Calculated properties

| compound | space group | system | measured | theory | remark | result |
|---|---|---|---|---|---|---|
| lanthanum palladium gallium silicide LaPdGaSi | R3m | - | - | r2SCAN meta-GGA | - | resistivity ρ at 300 K 26.0 uOhm cm |
| zirconium titanium copper nitride ZrTi2CuN | P4/mmm | - | - | HSE06 hybrid DFT | - | ΔEf -0.81 eV/atom |
| ordered GaP0.4Sb0.6 | Imm2 | - | - | PET-MAD-S 1.6 (machine-learned potential) | - | ΔEf -0.30 eV/atom |
| BeZnSeTe | P3m1 | - | - | DD-RSH-CAM | - | theoretical E_gap 2.61 eV |
| PdCu7 intermetallic | Fm-3m | - | - | HISS | - | V/N 12.4 Å3/atom |
| AuInSTe | I2_12_12_1 | - | - | r2SCAN meta-GGA | without LO-TO splitting | highest optical phonon frequency at Γ 279 cm-1 |
| beryllium copper indium sulfide Be2CuInS4 | I-42m | - | - | MVS | - | theoretical E_gap 2.57 eV |
| ZrTeS4 | P2/m | - | - | rev-vdW-DF2 | doubtful | electron band mass 0.47 m_e |
| magnesium indium aluminum oxide MgInAlO4 | Imma | - | - | mBEEF | - | theoretical E_gap 3.53 eV |
| RbCdYBr3Cl3 | P1 | - | - | DFT (PBEsol) | - | total (electronic + ionic) dielectric constant 7.1 |
| Li2BrClF8 | P-4 | - | - | DFT (PBEsol) | - | mean electronic dielectric constant ε∞ 2.232; orientationally averaged refractive index in the long-wavelength limit 1.494; linear birefringence (e-ray index minus o-ray index) -0.275 |
| MgScInZn intermetallic | Pmmm | - | - | PET-OMat-S (machine-learned potential) | - | ΔEf -0.30 eV/atom |
| AsF3 | Pna21 | at 4.5 GPa | - | HSE06+D3(BJ) | - | V/N 13.2 Å3/atom |
| AgBiOSe | P4/nmm | +1.5% biaxial strain in the (110) plane | - | HSE06 hybrid DFT | - | theoretical direct band gap 1.212 eV; strain energy per atom 3.873 meV atom⁻¹; average in-plane normal stress (+ tensile, − compressive) 2.123 GPa |
| Hf2Al intermetallic | P-62m | - | - | HSE06 hybrid DFT | - | theoretical E_gap 0.00 eV |
| HfReSe2Te2 | P-6m2 | - | - | rVV10+SOC | - | density of electronic states g(E) within roughly 0.2 eV on either side of the Fermi level 0.574 states/eV per atom |
| strontium copper hafnium selenide Sr2Cu2HfSe5 | C2/m | - | - | PET-MAD-S 1.6 (machine-learned potential) | - | bulk modulus K 51 GPa |
| Hf3SSe2Te3 | P3m1 | -1.5% biaxial strain parallel to (0001) | - | r2SCAN+D3(BJ) | without LO-TO splitting | highest optical phonon frequency at Γ 291 cm-1 |
| Ga2AlN3 | P3m1 | at 20 GPa | Ga2AlN3 (alloy, P63mc): band gap = 4.09 eV (film, photoluminescence peak) | MS-PBEl | - | theoretical direct band gap 2.956 eV |
| Co8B3C | P422 | - | - | HSE06 hybrid DFT | doubtful: it relaxed to a cell whose proportions differ from the given one's by over 8% | density of electronic states g(E) within roughly 0.4 eV on either side of the Fermi level 0.203 states/eV per atom; spin polarization around the Fermi energy 3.20 %; maximum spin magnetic moment on a single atom 1.850 μ_B |
| yttrium silver phosphide YAgP | P-6m2 | - | - | DFT (PBEsol) | - | ρ0λ averaged over transport directions 14.64 10⁻¹⁶ Ω m²; basal-plane resistivity scaling figure of merit (ρ0λ) 15.60 10⁻¹⁶ Ω m²; ρλ product along [001] 13.04 10⁻¹⁶ Ω m²; Poisson's ratio (Voigt–Reuss–Hill average) 0.304; polycrystalline longitudinal sound velocity 5.042 km s⁻¹; transverse elastic wave velocity in the polycrystal 2.674 km s⁻¹ |
| Ta3WMo2 intermetallic | P4/mmm | - | - | EAM (force field) | without LO-TO splitting | highest optical phonon frequency at Γ 210 cm-1 |
| Li3LaSb2 | P-3m1 | - | - | mBJ | - | theoretical direct band gap 1.106 eV |
| β-silicon nitride | - | -2.25% axial strain along [11-20] at fixed cross-section | unstrained Si3N4 (cubic spinel, Fd-3m): band gap = 4.8 eV (powder, soft X-ray absorption and emission spectroscopy) | r2SCANh | - | theoretical direct band gap 5.974 eV |
| chalcopyrite silver aluminum telluride | - | - | - | r2SCAN meta-GGA | - | lowest Γ-point phonon frequency excluding acoustic modes (imaginary reported as negative) 31.85 cm-1; mean phonon thermal conductivity κph at a temperature of 300 K 1.810 W/m·K; κ_lat ⊥ c at 300 K 1.863 W/m·K; phonon thermal conductivity along the c-axis at 300 K 1.703 W/m·K; Tr(κL)/3 at 300 K with zero isotopic mass variance 1.817 W/m·K |
| Ta3W5 | Im-3m | - | - | DFT (PBEsol) | - | bulk modulus K 279 GPa |
| Heusler HfCo2Sn | - | - | - | HSE06 hybrid DFT | - | lowest Γ-point phonon frequency excluding acoustic modes (imaginary reported as negative) 163.2 cm-1 |
| Al5N2PAs2 | R3m | - | - | HSE06 hybrid DFT | - | theoretical E_gap 0.00 eV |
| strontium lanthanum titanium oxide SrLaTi2O6 | I-42m | - | - | MACE-MPA-0 (machine-learned potential) | - | lowest Γ-point phonon frequency excluding acoustic modes (imaginary reported as negative) -41.09 cm-1 |
| titanium niobium selenide TiNbSe4 | P2/m | - | - | r2SCAN+D3(BJ) | - | V/N 21.8 Å3/atom |
| TaNb2Cu6In3 intermetallic | Cmmm | - | - | PET-OMAD-S (machine-learned potential) | - | bulk modulus K 129 GPa |
| HfV3C2N2 | P3m1 | - | - | MACE-MPA-0 (machine-learned potential) | - | elastic tensor component C44 23.84 GPa; Poisson's ratio (Voigt–Reuss–Hill average) 0.388; polycrystalline longitudinal sound velocity 6.646 km s⁻¹; transverse elastic wave velocity in the polycrystal 2.839 km s⁻¹; Debye temperature ΘD from the average sound velocity 443.0 K |